When AgAlS2 (I-42d) is measured, the volume is 20.80 Å³/atom (diffraction). Within MACE-MPA-0 (machine-learned potential), chalcopyrite AgAlS2 in I-42d is found to have a volume of 21.8 Å³/atom. Within r2SCAN, B₂InO₆Tl in R3̄ is found to have a volume of 11.0 Å³/atom.